tetragonal ordered Sn₀.₁Si₀.₄Ge₀.₅ in I4̄, No. 82, +2% [100] uniaxial strain | DFT (PBEsol) | hole mass (harmonic mean over directions) 0.111 m_e | energy relative to the unstrained cell 2.936 meV/atom | uniaxial stress, positive in tension 2.130 GPa
cubic FeSi in P2₁3, No. 198, lattice parameters set to OsSi values | rSCAN | density of states within about 0.2 eV of the Fermi level 0.796 states/eV per atom | spin polarisation near the Fermi level -46.16 % | largest spin moment on one atom 1.973 μB
trigonal ordered Si₀.₅Sn₀.₅ in P3̄m1, No. 164 | DFT (PBE) | elastic constant C33 109.0 GPa | elastic constant C44 22.56 GPa | Poisson's ratio (Hill average) 0.321 | Vickers hardness (empirical estimate) 3.048 GPa | longitudinal speed of sound in a polycrystal 4.156 km/s | transverse speed of sound in a polycrystal 2.136 km/s
rhombohedral ordered Zn₀.₅Hg₀.₅S₀.₅Se₀.₅ in R3m, No. 160 | DFT (PBE) | calculated band gap 0.28 eV
SnGeO4 in Cmmm | SevenNet-l3i5 (machine-learned potential) | lowest optical phonon at the zone centre (negative if imaginary) 122.0 cm⁻¹
NbWV2Se8 in Imm2 | r2SCAN meta-GGA | density of states within about 0.4 eV of the Fermi level 0.607 states/eV per atom
trigonal ordered W₀.₅Mo₀.₅Al₅ in P312, No. 149, -1.5% [112̄0] uniaxial strain | DFT (PBEsol) | density of states within about 0.4 eV of the Fermi level 0.182 states/eV per atom | energy relative to the unstrained cell 2.630 meV/atom | uniaxial stress, positive in tension -3.684 GPa
SnBiSbTe4 in I-4m2 | WC (remark: doubtful: it includes the strain energy of another functional's geometry) | formation energy -0.09 eV/atom
bct Sn in I4/mmm | DFT (PBE) | elastic constant C13 43.60 GPa | elastic constant C33 74.43 GPa | elastic constant C44 10.08 GPa | Poisson's ratio (Hill average) 0.386; vs experimental value: Sn (I41/amd): Poisson's ratio 0.36
trigonal SnEuN₂ in P3m1, No. 156, -0.8% (0001) biaxial strain | DFT (PBE) | mean Fermi velocity 0.858 10⁵ m/s | largest spin moment on one atom 6.346 μB | energy relative to the unstrained cell 0.868 meV/atom | mean in-plane stress, positive in tension -0.817 GPa
orthorhombic ordered MgPbSe₀.₅Te₁.₅ in Fmm2, No. 42 | PBE0@PBE | calculated smallest direct gap 2.382 eV
W2Mo2S5Se3, sheet, +1.2% uniaxial strain in its plane, at right angles to a shortest lattice vector | r2SCAN meta-GGA | lattice constant a 3.226 Å | lattice constant b 11.33 Å | mean distance to the nearest neighbour 2.439 Å | height between the outermost atoms 3.296 Å | shortest distance from Se to its first shell of neighbours 2.523 Å | longest distance from Se to its first shell of neighbours 2.545 Å
cubic FeHfLaKO₆ in F4̄3m, No. 216 | DFT (PBEsol) | formation energy -2.63 eV/atom
monoclinic ordered MoS₀.₅SeTe₀.₅ in P2₁/m, No. 11 | PBE+D3(BJ) | volume 20.7 Å³/atom
rhombohedral ordered Ge₂.₅Si₀.₅N₄ in R3̄m, No. 166, +2% (0001) biaxial strain | DFT (PBEsol) | calculated smallest direct gap 1.870 eV
BaSr2Ti3O9 in P4/mmm, -1.5% uniaxial strain along [110] | PET-OMat-S (machine-learned potential) | energy relative to the unstrained cell 2.441 meV/atom | uniaxial stress, positive in tension -4.167 GPa